How well do first-principles methods describe spinel MgFe2O4?

Bulk modulus. Calculations give 174 GPa with r2SCAN+U and 173 GPa with r2SCAN meta-GGA. Experiment gives 170.5 GPa (spinel, 300 K, powder XRD equation of state).